* Cu3 Ga2 Mn1 Se6 (Fdd2), (131)-oriented surface: r2SCAN surface energy 0.5 J/m2
* Ge2 Rb1 Te3 Tl1 (P213): r2SCAN+rVV10 crystal density 5.59 g/cm^3, E_compound − E_competing phases 118 meV per atom, cohesion energy 2.99 eV atom⁻¹
* In1 La1 N5 Sc3 (Cm): r2SCAN crystal density 5.77 g/cm^3, E_compound − E_competing phases 145 meV per atom, cohesion energy 5.72 eV atom⁻¹
* Cu2RuO3 (C2/m): r2SCAN net spin moment 0.0 Bohr magnetons per atom
* B3 In2 (P21/m): r2SCAN theoretical band gap E_g 0.0 eV
* Ca7 La2 O9 Sm2 (I4/mmm): r2SCAN elastic shear modulus 64 GPa, E-modulus 155 GPa
* Cd1 Mg1 O3 Zn1 (Pna21): r2SCAN theoretical smallest direct gap 1.57 eV
* Fe3 Si1 Sn1 (P4/nmm): r2SCAN (remark: the magnetic order is undecided) largest atomic magnetic moment 2.75 Bohr magnetons, magnetisation μ_0M 0.00 T, absolute spin polarisation at the Fermi level 0.00 %, E(lowest non-FM order) − E(FM) -1 meV per magnetic atom
* K3 Mn1 O3 (P21/c): r2SCAN maximum spin polarization of the current over all directions 0.00 %, max. AM spin splitting 0.00 eV, average altermagnetic spin splitting 0.000 eV, altermagnetic (AM) stabilisation energy ΔE = min(E_non-AM) − min(E_AM) -33.9 meV per magnetic atom
* Be1 C1 N2 (R-3m): r2SCAN volume 8 Å^3/atom
* Hf1 O3 V1 (R-3): r2SCAN+U formation energy from the elements -3.1 eV atom⁻¹
* Co1 Ga1 Mn2 (Imm2): r2SCAN+DMFT at 600 K with a fixed double counting, paramagnetic theoretical paramagnetic-phase band gap from dynamical mean-field theory 0.0 eV, largest instantaneous local magnetic moment along one axis from DMFT 3.37 Bohr magnetons, largest long-time local moment (z component, paramagnetic DMFT) 3.09 Bohr magnetons; vs expt.: Co1 Ga1 Mn2 (F-43m): band gap = 0 eV (metallic, no gap)
* Al1 Co3 Fe2 (Cmmm): r2SCAN formation energy from the elements -0.3 eV atom⁻¹
* layered LiMoO2 (R-3m): r2SCANh volume 9 Å^3/atom
* As4 La2 Sr3 (Pnma), spin polarisation off: r2SCAN volume 30 Å^3/atom
* Ir3Pt2P2 (Pmmm): r2SCAN+rVV10 volume 14 Å^3/atom